Calculated properties

| Compound | Symmetry | Method | Mean atomic volume [Å3/atom] | observed |
|---|---|---|---|---|
| Sr₂IrNbO₆ | C2/m | r2SCAN | 12.6 | - |
| HfMnSb₂ | P3̄m1 | r2SCAN | 23.4 | - |
| Sc7Hg2Te2 | Imm2 | r2SCAN+rVV10 | 23.6 | - |
| ZnAl₁₀O₁₆ | Cm | r2SCAN | 9.3 | - |
| ErInTe2 | R-3m | r2SCAN+rVV10 | 32.8 | - |
| Sr₄ZnO₅ | I4 | r2SCAN | 15.9 | - |
| Ca(SeH)I | P63mc | r2SCAN+rVV10 | 29.1 | - |
| AsTeSe₄ | C2/m | r2SCAN+rVV10 | 25.1 | - |
| BaAg₂Au₃ | Cmcm | r2SCAN | 23.7 | - |
| Cu₈Mg₁₆PtIn₇Se₃₂ | P1 | r2SCAN+rVV10 | 25.0 | - |
| Cs6InAs3 | P21/m | r2SCAN | 40.7 | volume = 39.83 Å³/atom (diffraction) |
| monoclinic copper(II) niobate | - | HSE06 | 11.5 | volume = 11.35 Å³/atom (diffraction) |
| ordered DySe₀.₅S₀.₅ | R3m | r2SCAN | 22.4 | - |
| Y3Al | Pm-3m | r2SCAN | 27.6 | - |
| ordered MgSe₀.₂S₀.₈ | I4/mmm | r2SCANh | 18.1 | - |
| Ag₂MgSiSe₃S | Pc | r2SCAN | 24.3 | - |